Calculated properties

We ran GAM on BaRaSe2 [P4/mmm] (1 + 1 superlattice) and found that its static dielectric constant is 16.0.
When CsFr2HF2 [C2/m] is calculated with DFT-PBEsol, the static dielectric constant is 10.8.
When HfRaO3 [Pm-3m] is calculated with DFT-PBEsol (remark: doubtful: two programs disagree under PBEsol), the static dielectric constant is 38.5.
We ran r2SCAN+D3(BJ)-ATM on Ba2AlTaO6 [Fm-3m] and found that its static dielectric constant is 23.4.
We ran DFT-r2SCAN on α-ZnP2 [P43212] (biaxially strained by +2% in the (001) plane) and found that its static dielectric constant is 10.1. Measurements on unstrained ZnP2 (P21/c) find a static permittivity of 9.3 (along c).
When HfZr3N4Se2 [Cm] is calculated with DFT-PBEsol, the static dielectric constant is 25.5.
When PdP2S6 [Pmna] is calculated with DFT-r2SCAN, the static dielectric constant is 8.9.
When scheelite-type HfGeO4 is calculated with DFT-r2SCAN, the static dielectric constant is 16.2.
When TaRbF6 [Fm-3m] (ε_[001] = +1%, uniaxial) is calculated with SG4, the static dielectric constant is 3.7.
We ran DFT-PBEsol on Rb2PdBr4 [I4/mmm] and found that its static dielectric constant is 5.3.
When TlK2AsF6 [R3] is calculated with DFT-r2SCAN, the static dielectric constant is 19.6.
We ran DFT-PBEsol on TaLi3O4 [I-42m] and found that its static dielectric constant is 6.2.
When hexagonal La2O3 (ε_[1-100] = -1.5%, uniaxial) is calculated with DFT-PBEsol, the static dielectric constant is 26.3. When unstrained La2O3 (hexagonal, P-3m1) is measured, the static permittivity is 30.
We ran DFT-PBEsol on BeHgZn2Te4 [I-4] (remark: doubtful) and found that its static dielectric constant is 13.1.
We ran r2SCAN+D3(BJ) on Zn4O3S [I-42m] (at 12 GPa) and found that its static dielectric constant is 8.4.
When TlSb2O4Br [P4/mmm] is calculated with DFT-PBEsol, the static dielectric constant is 32.2.
When Zn3Be3S5Se [P3m1] (biaxially strained by -2% in the (0001) plane) is calculated with DFT-PBEsol, the static dielectric constant is 8.3.
When Ba3SiS4O [R3m] is calculated with DFT-PBEsol, the static dielectric constant is 12.3.
We ran DFT-r2SCAN on Sr2LiO6I [R-3] and found that its static dielectric constant is 15.1.
We ran DFT-PBEsol on Li2ZnBrCl3 [Cm] and found that its static dielectric constant is 5.0.
When PdScAs [F-43m] is calculated with DFT-PBEsol (remark: doubtful), the static dielectric constant is 21.8.
We ran DFT-PBEsol on LuInP2O8 [I-4m2] and found that its static dielectric constant is 9.3.
We ran DFT-r2SCAN on rock-salt BaO [Fm-3m] and found that its static dielectric constant is 58.8. When it is measured, the static permittivity is 34 (rocksalt).
We ran r2SCAN+D3(BJ) on KHCl2 [I4/mcm] and found that its static dielectric constant is 7.9.